First-principles data

At the r2SCAN+U level, Al2 In1 O6 Ti1 (Pna21, No. 33) shows a formation energy per atom of -2.94 eV per atom.

According to r2SCAN+rVV10, Cu2 Hg2 Se5 Si1 (C2221, No. 20) has a formation energy per atom of -0.31 eV per atom.

According to r2SCAN meta-GGA, Ca2 F3 P1 Sn1 (P-3m1, No. 164) has a formation energy per atom of -2.92 eV per atom.

At the r2SCAN+U level, the (10-17) surface plane of In1 Ni2 O6 Ru1 (R3, No. 146) (remark: may be polar) shows a surface energy σ of 1.34 J/m^2.

At the r2SCAN meta-GGA level, the (10-14) surface plane of Mn5 Pt1 Rh4 (R-3m, No. 166) shows a surface energy σ of 2.30 J/m^2.

According to r2SCAN meta-GGA, Mn4Cu3Ga (P4/mmm) has a net spin moment of 0.00 μB per atom.

According to r2SCAN meta-GGA, Be1 Ga2 N4 Si1 (Pc, No. 7) has a formation energy per atom of -0.96 eV per atom.

According to r2SCANh, LiGaO2 (Pna21) has a volume per atom of 10.6 Å3/atom. When LiGaO2 (Pna21) is measured, the volume is 10.75 Å³/atom (diffraction).

According to r2SCAN meta-GGA, Fe1 Os1 Y1 (Pnma, No. 62) has a mass density of 10.11 g cm⁻³, a formation energy ΔEcp relative to the most competing phases of 179 meV per atom, a cohesive energy Ec of 5.70 eV per atom and a total DOS at the Fermi energy of 0.70 per eV per atom.

At the r2SCAN+U level, O7 Si2 Ti2 (Fdd2, No. 43) shows a bulk modulus K of 167 GPa.

According to r2SCAN+DMFT at 600 K with a fixed double counting, paramagnetic, TiMn2C2 (P-3m1) (double counting: fixed, bands: r2scan, kelvin: 600) has a paramagnetic DMFT band gap of 0.0 eV and a largest single-axis instantaneous local moment from dynamical mean-field theory of 2.26 μ_B.

According to r2SCAN+rVV10, F7 La1 Nb1 (P-1, No. 2) has a largest site-resolved magnetic moment of 0.49 μ_B, a magnetic polarization J of 0.00 T and an energy advantage of parallel spin alignment over the best alternative arrangement of -1 meV per magnetic atom.

According to r2SCAN meta-GGA, Au2 O5 Ru1 (P21/c, No. 14) has a largest site-resolved magnetic moment of 0.78 μ_B, a magnetic polarization J of 0.00 T, a modulus of the electron spin polarization P(EF) of 0.00 % and an energy advantage of parallel spin alignment over the best alternative arrangement of -44 meV per magnetic atom.

At the r2SCAN+rVV10 level, LiBr (F-43m) shows a largest squared coupling factor of the thickness-shear mode of 8.1 %, a maximum e31,f of 0.21 C/m² and a (e31,f²/ε)_max of 1.0 GPa.

According to r2SCAN meta-GGA, Cr3 Ni4 V9 (P42/mmc, No. 131) has a modulus of elasticity in shear of 108 GPa and a Young's modulus of elasticity of 273 GPa.

According to evGW0, Ca1 La1 Mg1 O6 Ta1 (Pc, No. 7) has a calculated VBM–CBM gap of 7.35 eV.